Simulation summary

1. CsHgBr3 [C2/c]: HSE theoretical band gap 2.0 eV [lab value: CsHgBr3 (trigonal noncentrosymmetric, P32): band gap = 3.0 eV (powder, UV-vis diffuse reflectance)]
2. CePdAs [P63/mmc]: HSE theoretical band gap 0.0 eV
3. RbSc3O5 [Pnma]: HSE theoretical band gap 5.6 eV
4. NiMnSe2 [P4/mmm]: r2SCAN+rVV10 theoretical band gap 0.0 eV
5. NaFeVTe3 [P21/m]: HSE theoretical band gap 0.0 eV
6. Ba4AgP [P4/mmm]: r²SCAN theoretical band gap 0.0 eV
7. CaLuCuSeS2 [Cmcm]: HSE theoretical band gap 2.1 eV
8. UICl2 [Cmcm]: r2SCAN+rVV10 theoretical band gap 1.1 eV
9. FrHg3Cl7 [C2/m]: HSE theoretical band gap 3.5 eV
10. Ag2NiVS4 [P-42m]: HSE theoretical band gap 1.6 eV
11. MgBi2 [C2/m]: r2SCAN+rVV10 theoretical band gap 0.0 eV
12. Cs2ReF7 [C2/c]: HSE theoretical band gap 3.6 eV
13. HgZnSe2 [Pmn21]: HSE theoretical band gap 0.8 eV
14. ScTaCo2Sb2 [Pmn21]: r²SCAN theoretical band gap 1.0 eV
15. Sc4Mo2Si3C3 [C2/c]: HSE theoretical band gap 0.0 eV
16. Sc3AlO [Cmmm]: r²SCAN theoretical band gap 0.0 eV
17. AuSb2As [R-3m]: HSE theoretical band gap 0.0 eV
18. Rb2Ag2HfSe4 [C222]: HSE theoretical band gap 2.6 eV
19. AuGaSe2 [I-42m]: HSE theoretical band gap 2.2 eV
20. Y2Cu15Al2 [R-3m]: r²SCAN theoretical band gap 0.0 eV
21. Ba2CaCoFe2F14 [C2/c]: HSE theoretical band gap 3.1 eV
22. KIF6 [R-3]: HSE theoretical band gap 5.1 eV
23. La2AuSi [P21/m]: r²SCAN theoretical band gap 0.0 eV
24. Cs2MnZr3O8 [R3m]: r2SCAN+U theoretical band gap 3.2 eV